Simulation summary

## CO2 in R-3m, at 1.5 GPa
r2SCAN+D3(BJ) results
remark: without LO-TO splitting
ω_max(Γ): 2346 1/cm
lab value: CO2 (alpha-CO2 (cubic), Pa-3): highest zone-centre phonon 2344 cm⁻¹ (film, 65 K, infrared transmission spectroscopy)

## Li₂CaTiO₄ in I-42m, No. 121
BEEF-vdW results
remark: without LO-TO splitting
ω_max(Γ): 696 1/cm

## VFe₄ in I4/mmm, No. 139
DFT-PBEsol results
remark: doubtful; without LO-TO splitting
ω_max(Γ): 300 1/cm

## L21 MnCo₂Sn, +3% uniaxial strain along [110]
DFT-HSE06 results
remark: doubtful; without LO-TO splitting
ω_max(Γ): 230 1/cm

## ordered AlP₀.₅As₀.₅ in I-42d, No. 122
GFN1-xTB (tight binding) results
remark: without LO-TO splitting
ω_max(Γ): 402 1/cm

## Rb₂NbMnF₆ in Fm-3m, No. 225
DFT-r2SCAN results
remark: without LO-TO splitting
ω_max(Γ): 501 1/cm

## CsAg₂Cl₂I in P2₁/m, No. 11
DFT-r2SCAN results
remark: without LO-TO splitting
ω_max(Γ): 216 1/cm

## ordered Sn₀.₆Si₀.₄ in Imm2, No. 44, -0.5% uniaxial strain along [010]
DFT-PBEsol results
remark: without LO-TO splitting
ω_max(Γ): 376 1/cm

## TaNb2Mo5 in I4/mmm, -1.5% biaxial strain in the (001) plane, other dimensions held
DFT-PBEsol results
remark: without LO-TO splitting
ω_max(Γ): 272 1/cm

## NaLa2CsTe4 in P2/m
DFT-PBEsol results
remark: without LO-TO splitting
ω_max(Γ): 149 1/cm

## Al4Te2SeS in R3m
r2SCAN+D3(BJ) results
remark: without LO-TO splitting
ω_max(Γ): 454 1/cm

## Ba₃Se₂Te in P-3m1, No. 164
DFT-r2SCAN results
remark: without LO-TO splitting
ω_max(Γ): 149 1/cm

## titania in Pna2₁, No. 33
HISS results
remark: without LO-TO splitting
ω_max(Γ): 1057 1/cm
lab value: TiO2 (rutile, P42/mnm): highest zone-centre phonon 24.78 THz, or 826.6 cm⁻¹ (B2g mode, Raman scattering)

## Cu2Ag5 in C2/m
DFT-r2SCAN results
remark: without LO-TO splitting
ω_max(Γ): 177 1/cm

## La3Y3Bi3Te2Se in Cm, at 1 GPa
DFT-r2SCAN results
remark: without LO-TO splitting
ω_max(Γ): 161 1/cm

## CaTiSb₂ in R3m, No. 160
DFT-HSE06 results
remark: without LO-TO splitting
ω_max(Γ): 241 1/cm